{"compound": "HfZnGa2", "space_group": "No. 123", "method": "LDA", "θ_D from elastic constants [K]": 357.9}
{"compound": "CaO", "space_group": "No. 194", "method": "PBEsol", "remark": "without LO-TO splitting", "highest optical phonon frequency at Γ [cm⁻¹]": 522, "observed": "CaO (Fm-3m): highest zone-centre phonon 295 cm⁻¹ (infrared dielectric response)"}